DFT results

Compound	Symmetry	Case	Functional	Remark	Result	experiment
Ba3O9W2	R-3c	Mg at the W position (Mg_W), 1 of 4 replaced	PBEsol	-	theoretical largest eigenvalue gap in the neighborhood of the Fermi level 2.432 eV; theoretical energy gap between occupied and unoccupied states 0.000 eV	-
zinc(II) oxalate	P2_1/c	-	r2SCAN+D3(BJ)	-	theoretical largest eigenvalue gap in the neighborhood of the Fermi level 3.717 eV; theoretical energy gap between occupied and unoccupied states 3.717 eV	-
Al7P4Sb3	R3	neutral missing Al atom (v_Al) (site 1 of 3), 42 atoms/cell	HSE06	-	theoretical largest eigenvalue gap in the neighborhood of the Fermi level 1.502 eV; theoretical energy gap between occupied and unoccupied states 0.000 eV	-
dilanthanum trisulfide	C2/m	-	LDA	-	theoretical largest eigenvalue gap in the neighborhood of the Fermi level 1.984 eV; theoretical energy gap between occupied and unoccupied states 1.984 eV	La2S3 (phase not stated): band gap 2.77 eV
Bi3Sb2ScTe9	P3m1	neutral Sb-on-Bi antisite (Sb_Bi) (site 3 of 3), 45 atoms/cell	rVV10	-	theoretical largest eigenvalue gap in the neighborhood of the Fermi level 0.284 eV; theoretical energy gap between occupied and unoccupied states 0.284 eV	-
AgAuBr4Cl2Cs2	I4/mmm	S at the Cl position (S_Cl), 1 of 8 replaced	r2SCAN+D4	-	theoretical largest eigenvalue gap in the neighborhood of the Fermi level 0.244 eV; theoretical energy gap between occupied and unoccupied states 0.000 eV	-
K7NbAs4	Pmn21	Rb substituting for K (3-fold site), 1 in 14	HISS	-	theoretical largest eigenvalue gap in the neighborhood of the Fermi level 1.913 eV; theoretical energy gap between occupied and unoccupied states 1.913 eV	undoped K7NbAs4 (Pmn21): band gap 1.8 eV
Ba3Nb2O9Sr	P-3m1	Sc at the Nb position (Sc_Nb), 1 of 4 replaced	HSE06	-	theoretical largest eigenvalue gap in the neighborhood of the Fermi level 2.030 eV; theoretical energy gap between occupied and unoccupied states 1.654 eV; total spin magnetic moment of the cell 2 Bohr magnetons; highest spin magnetic moment among all atomic sites 0.564 Bohr magnetons	-
AuK2P	Cmcm	Bi at the P position (Bi_P), 1 of 8 replaced	DD-r2SCANH	-	theoretical largest eigenvalue gap in the neighborhood of the Fermi level 1.843 eV; theoretical energy gap between occupied and unoccupied states 1.843 eV	-
GeMnNa2O4	Pc	Sb at the Mn position (Sb_Mn), 1 of 4 replaced	r2SCAN	-	theoretical largest eigenvalue gap in the neighborhood of the Fermi level 1.454 eV; theoretical energy gap between occupied and unoccupied states 0.427 eV	-
ordered Si0.5Ge0.5	R3	neutral H in an interstitial position (H_i), 48 atoms/cell	HSE06	-	theoretical largest eigenvalue gap in the neighborhood of the Fermi level 0.639 eV; theoretical energy gap between occupied and unoccupied states 0.000 eV	Si0.5Ge0.5 (alloy, amorphous): optical gap 1.45 eV (film, hydrogenated a-Si,Ge:H, about 50 at.% Ge, glow discharge, Tauc plot)
2H-BaNiO3	P63/mmc	-	HSE06	-	theoretical largest eigenvalue gap in the neighborhood of the Fermi level 3.331 eV; theoretical energy gap between occupied and unoccupied states 3.331 eV	-
As4GaIn5P2	P3m1	-	LC-ωPBE	-	theoretical largest eigenvalue gap in the neighborhood of the Fermi level 4.760 eV; theoretical energy gap between occupied and unoccupied states 4.760 eV	-
ordered AlP0.4Sb0.6	R3m	neutral missing P atom (v_P) (site 1 of 2), 70 atoms/cell	PBEsol	-	theoretical largest eigenvalue gap in the neighborhood of the Fermi level 0.225 eV; theoretical energy gap between occupied and unoccupied states 0.000 eV	-
YC3O6H3	R3m	neutral missing C atom (v_C), 26 atoms/cell	HSE06	-	theoretical largest eigenvalue gap in the neighborhood of the Fermi level 3.074 eV; theoretical energy gap between occupied and unoccupied states 3.074 eV; total spin magnetic moment of the cell 2 Bohr magnetons; highest spin magnetic moment among all atomic sites 1.300 Bohr magnetons	-
barium yttrium oxide	Cmcm	La at the Ba position (La_Ba), 1 of 4 replaced	HSE06	-	theoretical largest eigenvalue gap in the neighborhood of the Fermi level 4.001 eV; theoretical energy gap between occupied and unoccupied states 0.000 eV	-
stibnite diantimony trisulfide	-	-	r2SCAN+rVV10	-	theoretical largest eigenvalue gap in the neighborhood of the Fermi level 1.472 eV; theoretical energy gap between occupied and unoccupied states 1.472 eV	band gap 1.72 eV (stibnite)
HS2Ta	R3m	-	rev-vdW-DF2	-	theoretical largest eigenvalue gap in the neighborhood of the Fermi level 1.915 eV; theoretical energy gap between occupied and unoccupied states 1.915 eV	-
ScSbSe2Te	P1	-	LDA	-	theoretical largest eigenvalue gap in the neighborhood of the Fermi level 0.669 eV; theoretical energy gap between occupied and unoccupied states 0.669 eV	-
Rb2ReFCl5	I4mm	-	HSE06	-	theoretical largest eigenvalue gap in the neighborhood of the Fermi level 2.812 eV; theoretical energy gap between occupied and unoccupied states 2.812 eV; highest spin magnetic moment among all atomic sites 1.661 Bohr magnetons	-
CCaCsFO3	P-62m	B at the C position (B_C) (site 2 of 2), 1 of 6 replaced	HSE06	-	theoretical largest eigenvalue gap in the neighborhood of the Fermi level 5.494 eV; theoretical energy gap between occupied and unoccupied states 0.725 eV; total spin magnetic moment of the cell 1 Bohr magnetons; highest spin magnetic moment among all atomic sites 0.277 Bohr magnetons	-
Pt3S4Se4Sn	P-3m1	neutral Pt-on-S antisite (Pt_S) (site 1 of 2), 36 atoms/cell	HSE06+D3(BJ)	-	theoretical largest eigenvalue gap in the neighborhood of the Fermi level 0.884 eV; theoretical energy gap between occupied and unoccupied states 0.884 eV	-
ordered Sc0.625Al0.375N	P-4	neutral missing Sc atom (v_Sc) (site 2 of 4), 32 atoms/cell	B3PW91	doubtful: the cell, or its vacuum, may be too small for this result	theoretical largest eigenvalue gap in the neighborhood of the Fermi level 1.493 eV; theoretical energy gap between occupied and unoccupied states 0.000 eV	-
Ga3AlPAs3	Pmm2	Zn substituting for Al, 1 in 4	HSE06	-	theoretical largest eigenvalue gap in the neighborhood of the Fermi level 1.827 eV; theoretical energy gap between occupied and unoccupied states 0.000 eV	-
Sc2Ga2AlN5	C2/m	-	HISS+SOC	-	theoretical largest eigenvalue gap in the neighborhood of the Fermi level 3.450 eV; theoretical energy gap between occupied and unoccupied states 3.450 eV	-
ordered HfS0.5Se1.25Te0.25	Pm	neutral missing Te atom (v_Te), 48 atoms/cell	HSE06+D3(BJ)	doubtful: the moment doesn't fit the electron count, so bands are partly filled on this k-mesh	theoretical largest eigenvalue gap in the neighborhood of the Fermi level 0.961 eV; theoretical energy gap between occupied and unoccupied states 0.000 eV; total spin magnetic moment of the cell 0.506 Bohr magnetons; highest spin magnetic moment among all atomic sites 0.145 Bohr magnetons	-
β-Sr2SiO4	P21/c	Pb substituting for Si, 1 in 4	PBEsol	-	theoretical largest eigenvalue gap in the neighborhood of the Fermi level 2.356 eV; theoretical energy gap between occupied and unoccupied states 2.356 eV	-
ordered Mg0.4Zn0.6S	Imm2	Se at the S position (Se_S) (next to 3 Mg and 1 Zn), 1 of 15 replaced	r2SCAN	-	theoretical largest eigenvalue gap in the neighborhood of the Fermi level 3.055 eV; theoretical energy gap between occupied and unoccupied states 3.055 eV	-
3R-silver indium oxide	-	Re at the In position (Re_In), 1 of 7 replaced	HSE06	doubtful: the moment doesn't fit the electron count, so bands are partly filled on this k-mesh	theoretical largest eigenvalue gap in the neighborhood of the Fermi level 0.596 eV; theoretical energy gap between occupied and unoccupied states 0.000 eV; total spin magnetic moment of the cell 2.25 Bohr magnetons; highest spin magnetic moment among all atomic sites 1.802 Bohr magnetons	AgInO2 (R-3m): optical gap 2.1 eV (from a Tauc plot, at an unstated temperature, by diffuse reflectance, on a powder)
In2O6TiZn	R3	N at the O position (N_O) (3-fold site), 1 of 24 replaced	HSE06	doubtful	theoretical largest eigenvalue gap in the neighborhood of the Fermi level 2.346 eV	-
BiO6VZn2	P-1	As at the O position (As_O) (site 1 of 6), 1 of 24 replaced	r2SCAN+D3(BJ)-ATM	doubtful	theoretical largest eigenvalue gap in the neighborhood of the Fermi level 0.818 eV	undoped BiO6VZn2 (P-1): band gap 2.4 eV (powder, diffuse reflectance)
Mg3Cd2HgS6	P3m1	Li substituting for Hg, 1 in 4	M06-SX	-	theoretical largest eigenvalue gap in the neighborhood of the Fermi level 2.508 eV; theoretical energy gap between occupied and unoccupied states 0.000 eV	-